Computed values

formula & symmetry & case & theory & remark & highest-frequency Γ mode without LO–TO splitting [1/cm] & experimental value \\
\hline
AgAuIn$_2$Pd & P3m1 & - & MACE-MPA-0 (machine-learned potential) & without LO-TO splitting & 165 & - \\
Te & P3121 & -1% uniaxial strain along [0001] & PBEsol+D3 & doubtful: it relaxed to a cell whose proportions differ from the given one's by over 8%; without LO-TO splitting & 129 & unstrained Te (crystalline tellurium, P3121): highest zone-centre phonon = 142 cm⁻¹ (Raman scattering) \\